First-principles data

cubic ZrN, (110) surface, thickness t = 11.3 Å
functional: PBEsol
work function: 2.84 eV
experimental value: ZrN (Fm-3m): work function 3.9 eV

Al1 F4 Li1 in P-43m, cubic, (110) surface, thickness t = 5.9 Å
functional: HSE06@PBE
calculated smallest direct gap: 9.158 eV

C2 Si1 Zr1 in P6₃mc, hexagonal, (10-10) surface, thickness t = 14.3 Å
functional: HSE06@PBE
calculated smallest direct gap: 0.893 eV

Al4 Co1 Rh2 Ru1 in P4mm, tetragonal, (110) surface, thickness t = 8.3 Å
functional: PBEsol
mean distance to the nearest neighbour: 2.493 Å
distance between the film's outermost nuclei: 6.389 Å
shortest distance between two atoms: 2.374 Å

C1 Hf1 N2 Ti2 in Imm2, orthorhombic
functional: PET-OMat-S (machine-learned potential)
volume: 10.6 Å³/atom

Bi1 Sb1 Se1 Te2 in R3m, rhombohedral
functional: PET-OMat-S+D3(BJ) (machine-learned potential)
shear modulus (Hill average): 22.00 GPa
Young's modulus (Hill average): 56.52 GPa
elastic constant C11: 81.97 GPa
elastic constant C12: 25.84 GPa
elastic constant C13: 33.02 GPa
elastic constant C33: 52.24 GPa

Co5 Fe1 Mn1 Pd1 in P4/mmm, tetragonal
functional: PET-OMat-S (machine-learned potential)
volume: 11.7 Å³/atom

Hf1 S2 Se2 Zr1 in Pm, monoclinic, neutral S on the Se site (next to 2 Hf and 1 Zr), 24-atom supercell
functional: r2SCAN+D3(BJ)
calculated widest gap near the Fermi level: 0.996 eV
calculated gap between filled and empty levels: 0.996 eV

In1 N6 Sc5 in P-3m1, trigonal, neutral Sc vacancy (site 1 of 3), 36-atom host supercell, chemical potentials taken from the elemental phases
functional: SevenNet-0 (machine-learned potential)
formation energy: 7.13 eV

orthorhombic PtSi, (001) surface, thickness t = 11.8 Å
functional: rev-vdW-DF2
remark: doubtful: it includes the strain energy of another functional's geometry
surface energy: 1.78 J/m2

Ge1 Sc2 Se1 Te3 in Imm2, orthorhombic, (010) surface, thickness t = 8.6 Å
functional: LDA
electron affinity: 4.42 eV

Ga1 O3 Y1 in R-3c, rhombohedral
functional: PBE
volume: 11.5 Å³/atom

S2 Zr1, freestanding sheet
functional: PBE
ionization energy: 6.59 eV

F4 Na1 Y1, film, in (11-20) orientation,, approximately 8 Å thick, {110} in cubic notation, with thallium replacing the outermost yttrium
functional: LDA
ionization energy: 8.09 eV

Al1 Ga1 In1 P1 Sb2 in P2₁, monoclinic, Ga-site Pb, 1-in-4 replacement
functional: LDA
calculated gap between filled and empty levels: 0.000 eV

Mo2 Se3 Te1 in Pmc2₁, orthorhombic, freestanding sheet, 2 layers thick
functional: GLLB-SC
calculated band gap: 1.38 eV
experimental value: Mo2 Se3 Te1 (alloy, P63/mmc): optical gap 1.42 eV (1 layer, photoluminescence peak)